With vdW-DF-cx, we obtain for SbB$_{7}$P$_{8}$ [P$\bar{6}$m2, no. 187] (remark: doubtful: it includes the strain energy of another functional's geometry) a ΔH$_{f}$ of 0.4 eV per atom. Calculations on KBe$_{2}$BO$_{3}$F$_{2}$ [R32, no. 155] (starting from the C2 structure) with HSE yield a calculated bandgap energy of 8.1 eV. Measurements on it find an optical gap of 8.43 eV (UV absorption edge). With HSE06@PBE, we obtain for PbZrO2I2 [P4mm] a calculated bandgap energy of 2.1 eV. Calculations on PbZnBiCl [P-6m2] with rev-vdW-DF2 yield a volume per atom of 28 Å3/atom. With GFN1-xTB (tight binding), we obtain for ZrS$_{2}$ [P2$_{1}$/c, no. 14] (+2.4% (001) biaxial strain) (remark: doubtful) a hole conductivity effective mass (directional harmonic mean) of 1.604 m_0. Calculations on Mg$_{3}$ZnO$_{4}$ [P4/mmm, no. 123] with PW91 (remark: doubtful: it includes the strain energy of another functional's geometry) yield a total-energy difference E − E_Cmmm of 1.17 meV per atom. With revPBE, we obtain for Ta$_{3}$NbS$_{10}$ [Pmm2, no. 25] a volume per atom of 25 Å3/atom. Calculations on AgBiNCl [R3m, no. 160] (at a pressure of 1 GPa) with r²SCAN yield a calculated direct band gap of 1.623 eV. With r²SCAN, we obtain for Ti$_{2}$CN [P$\bar{6}$m2, no. 187] a ΔH$_{f}$ of -1.4 eV per atom. With non-SCC DFTB (tight binding), we obtain for SiO$_{2}$ [Pna2$_{1}$, no. 33] (-1.5% (001) biaxial strain) a volume per atom of 14 Å3/atom. When unstrained SiO2 (P3221) is measured, the volume is 12.54 Å³/atom (diffraction). With PBE+U, we obtain for LiVO3 [C2/c] a largest on-site spin moment of 0.000 Bohr magnetons. Calculations on PtIrSi2 [Pmn21] with LDA yield a volume per atom of 14 Å3/atom.